{"formula": "orthorhombic BaScAgS2Se", "sg": "Cmcm, No. 63", "xc": "MACE-MPA-0 (machine-learned potential)", "atomic volume [A^3/atom]": 24.4}
{"formula": "YSc7", "sg": "Fm-3m", "case": "neutral Sc vacancy (next to 10 Sc and 2 Y), 32-atom cell", "xc": "HISS", "mean density of states in a window of roughly ±0.4 eV centred on EF [states/eV per atom]": 1.364}
{"formula": "monoclinic NiB", "sg": "C2/c, No. 15", "case": "Ga(B) center, sublattice concentration 1/16", "xc": "MS-B86bl", "mean density of states in a window of roughly ±0.4 eV centred on EF [states/eV per atom]": 0.439}
{"formula": "1T-PtSe2", "case": "Bi(Pt) center, sublattice concentration 1/9", "xc": "r²SCAN+D3(BJ)", "mean density of states in a window of roughly ±0.4 eV centred on EF [states/eV per atom]": 0.174}
{"formula": "SnGe5", "sg": "P21/m", "case": "(010) surface, 4.1 Å film, hydrogen-capped", "xc": "DFT (r2SCAN)", "ionization potential (IP) [eV]": 5.02}
{"formula": "rhombohedral Ta4V3C7", "sg": "R-3m, No. 166", "xc": "PET-OMat-S (machine-learned potential)", "single-crystal elastic constant C44 [GPa]": 207.0, "ν_VRH": 0.241}
{"formula": "monoclinic ordered InCl0.6I0.4", "sg": "C2/m, No. 12", "case": "(010) face, 7.2 Å thick", "xc": "DFT (LDA)", "remark": "doubtful: the cell's symmetry or starting geometry may have kept it from a lower structure", "theoretical minimum vertical band gap [eV]": 1.304}
{"formula": "BaPdS2", "case": "(110)-oriented film, around 11 angstroms thick, outermost barium swapped out for strontium", "xc": "DFT (r2SCAN)", "E_vac − E_CBM [eV]": 3.25}
{"formula": "HfZrAu2Ge4", "sg": "P4mm", "xc": "hybrid DFT (HSE06)", "mean density of states in a window of roughly ±0.4 eV centred on EF [states/eV per atom]": 0.348}
{"formula": "ferropseudobrookite (FeTi2O5)", "xc": "hybrid DFT (HSE06)", "atomic volume [A^3/atom]": 11.5, "experiment": "volume = 11.62 Å³/atom (diffraction)"}
{"formula": "MoPt5", "sg": "P-62m", "case": "(10-10) surface, 4.1 Å film", "xc": "r²SCAN+SOC", "mean density of states in a window of roughly ±0.2 eV centred on EF [states/eV per atom]": 1.541}
{"formula": "trigonal Hf2ZrTiS8", "sg": "P3m1, No. 156", "case": "neutral V(Hf) center (site 1 of 2), periodic cell with 36 atoms", "xc": "r²SCANh", "theoretical widest gap in the density of states around EF [eV]": 1.229, "theoretical gap between the highest occupied and lowest unoccupied levels [eV]": 1.229}
{"formula": "trigonal Co2AgCu", "sg": "P3m1, No. 156", "xc": "DFT-PBEsol", "a-axis lattice constant [Å]": 2.595, "lattice constant c [Å]": 25.36}
{"formula": "monoclinic La2AlSi", "sg": "P21/m, No. 11", "case": "(100) face, 17.5 Å thick", "xc": "DFT (r2SCAN)", "mean density of states in a window of roughly ±0.2 eV centred on EF [states/eV per atom]": 1.028}
{"formula": "tetragonal TiTaWRu", "sg": "P4mm, No. 99", "case": "neutral V(Ta) center, periodic cell with 32 atoms", "xc": "r²SCAN+SOC", "mean density of states in a window of roughly ±0.4 eV centred on EF [states/eV per atom]": 0.642}
{"formula": "LaFe", "sg": "R-3m", "case": "(11-20) surface, 7.9 Å film", "xc": "HSEsol", "remark": "doubtful", "WF [eV]": 2.93}
{"formula": "monoclinic MnFe2Ni3", "sg": "C2/m, No. 12", "case": "(100) face, 7.4 Å thick", "xc": "PET-OMat-S (machine-learned potential)", "γ_surf [J/m²]": 2.42}
{"formula": "orthorhombic TaPt2", "sg": "Pnma, No. 62", "case": "(001) face, 12.8 Å thick", "xc": "DFT-PBEsol", "WF [eV]": 4.23}
{"formula": "tetragonal ordered YIn0.2Al0.8", "sg": "P4/mmm, No. 123", "case": "(110) face, 5.1 Å thick", "xc": "hybrid DFT (HSE06)", "mean density of states in a window of roughly ±0.2 eV centred on EF [states/eV per atom]": 0.579}
{"formula": "tetragonal MgTaRh2", "sg": "P4/mmm, No. 123", "xc": "PBEsol+SOC", "remark": "without LO-TO splitting", "highest phonon wavenumber at q = 0 (without LO–TO splitting) [1/cm]": 288}
{"formula": "ε-FeSi", "sg": "P213", "case": "Cu substituting for Fe, 1 in 16", "xc": "WC", "remark": "doubtful: it includes the strain energy of another functional's geometry", "substitutional energy [eV]": 1.16}
{"formula": "monoclinic CaMg2Zn9", "sg": "C2/m, No. 12", "case": "(100) face, 12.7 Å thick", "xc": "PET-MAD-S 1.6 (machine-learned potential)", "γ_surf [J/m²]": 1.09}
{"formula": "MnO2", "sg": "I4/m", "case": "(110) surface, 6.9 Å film", "xc": "DFT-PBEsol", "remark": "not the ground state", "γ_surf [J/m²]": 0.78}
{"formula": "orthorhombic Ti6MoWSi8", "sg": "Cmmm, No. 65", "xc": "MACE-MPA-0 (machine-learned potential)", "K0 [GPa]": 170}